Calculated properties

Compound, Space group, System, Theory, Calculated lowest direct bandgap [eV], experiment
ordered SnS1.5Se0.5, "Cm, monoclinic", -, HSE06@PBE, 1.881, -
sphalerite-type cadmium telluride(110), -, 7.0 Å film, HSE06 hybrid DFT, 2.329, bulk CdTe (F-43m): band gap = 1.45 eV (298 K)
LaNaTe2(10-10), "R-3m, rhombohedral", 6.6 Å film, vdW-DF-C09, 1.290, -
CaZn2As2, P-3m1, "(11-20) surface, 8.4 Å film", HSE06@PBE, 1.543, -
chalcopyrite CdGeP2, I-42d, "(110) surface, 6.1 Å film", r2SCAN meta-GGA, 0.842, "bulk CdGeP2 (chalcopyrite, I-42d): band gap = 1.8 eV (298 K)"
Al2Ga2C3, "R-3m, rhombohedral", -, PBE+D3(BJ), 1.927, -
Hf3SSe5, "R3, rhombohedral", -, HSE06@PBE, 2.110, -
rock-salt PbTe, Fm-3m, "(001) surface, 9.7 Å film", r2SCAN meta-GGA, 1.116, "bulk PbTe (rocksalt, Fm-3m): smallest direct gap = 0.32 eV (300 K, direct)"
Ge2Si, C2/m, "(100) surface, 5.9 Å film, hydrogen-capped", HSE06@PBE, 2.113, -
monoclinic AlGaO3(001), "C2/m, monoclinic", 22.2 Å film, DFT (PBE), 1.955, "AlGaO3 (alloy, R-3c): band gap = 6.45 eV (film, XPS energy-loss onset)"
TiGeO4(010), "Cmmm, orthorhombic", 9.6 Å film, PBE0, 3.105, -
Zn2SiO4, I-42d, "(110) surface, 7.5 Å film", DFT (PBEsol), 2.372, "bulk Zn2SiO4 (willemite, R-3): band gap = 5.4 eV"
Bi2O2ClBr, P21/m, -, HSE06@PBE, 3.283, -
aluminum oxide, -, "(0001) surface slab, about 9 Å thick", RPBE, 4.889, -
Ca2NI, "R-3m, rhombohedral", -, HSE06@PBE, 3.590, -
rutile TiO2, P42/mnm, "(001) surface, 5.8 Å film", r2SCAN meta-GGA, 3.174, "bulk TiO2 (rutile, P42/mnm): smallest direct gap = 3.2 eV"